Within HSE06, Cu2 O2 Sr1 (I41/amd) (at the r2SCAN geometry) is found to have a theoretical lowest direct bandgap of 3.19 eV. Experimentally, it has a band gap of 3.3 eV (298 K). Within r2SCAN, Ba2 O7 Si2 Zn1 (C2/c) (at the r2SCAN+D4 geometry) is found to have a high-frequency dielectric constant ε∞ of 3.00. Within HSE06, vacancy-ordered double perovskite Cs2TeBr6 (Fm-3m) is found to have a lattice parameter a of 11.222 Å. When it is measured, a = 10.873 Å (diffraction). hexagonal tungsten carbide (P-6m2) was studied in BLYP, where its bulk modulus B0 equals 350 GPa. In experiments on it, the bulk modulus is 384 GPa (WC-type (Bh), given as compressive modulus). Within LAK, phenacite (beryllium silicate) is found to have a lattice parameter a of 12.491 Å and a c-axis lattice parameter of 8.276 Å. Measurements on it find a = 12.472, c = 8.252 Å (phenacite). Within r²SCANh, rock salt europium telluride (Fm-3m) is found to have a formation enthalpy of -2.04 eV atom⁻¹. Experiment gives EuTe (Fm-3m) a formation enthalpy of -389.9 kJ/mol (rock-salt, 298 K). tetragonal CsAuBr3 perovskite (I4/mmm) was studied in PBE, where its theoretical lowest direct bandgap equals 0.76 eV. Measurements on it find an optical gap of 1.6 eV (distorted perovskite, optical reflectivity). Within r²SCAN+rVV10, Ir3 La1 (R-3m) is found to have an average volume per atom of 18.3 Å³/atom. Within r²SCAN+rVV10, rutile zinc fluoride (P42/mnm) is found to have a single-crystal elastic constant C33 of 210 GPa, a single-crystal elastic constant C44 of 38.5 GPa and a single-crystal elastic constant C66 of 89.2 GPa. In the lab, ZnF2 (P42/mnm) shows a C33 of 192.2 GPa, a C44 of 39.5 GPa and a C66 of 80.7 GPa. Within optB86b-vdW, NaMnF3 (Pnma) is found to have an average volume per atom of 12.7 Å³/atom. Measurements on it find a volume of 12.76 Å³/atom (diffraction). orthorhombic aluminum tungstate was studied in HSE06, where its lattice parameter a equals 12.705 Å, its b-axis lattice constant equals 9.088 Å and its c-axis lattice parameter equals 9.171 Å. Within B3LYP, fluorite-type lanthanum dihydride (Fm-3m) is found to have a formation enthalpy of -0.75 eV atom⁻¹. Measurements on LaH2 (Fm-3m) find a formation enthalpy of -48.3 kcal/mol (298 K). Within PBE, Ti2Ag (I4/mmm) is found to have an average volume per atom of 17.4 Å³/atom. Within r²SCAN+rVV10, Ni3S4 (Fd-3m) is found to have an average volume per atom of 14.7 Å³/atom. In the lab, it shows a volume of 16.05 Å³/atom (diffraction). Within optB88-vdW, cotunnite-type stannous chloride is found to have a theoretical electronic band gap of 3.12 eV. When it is measured, the band gap is 3.9 eV. Within PBE0, CoTiO3 (R-3) (on the r2SCAN+U structure) is found to have a theoretical electronic band gap of 4.45 eV. As measured, CoTiO3 (R-3) has a band gap of 2.25 eV.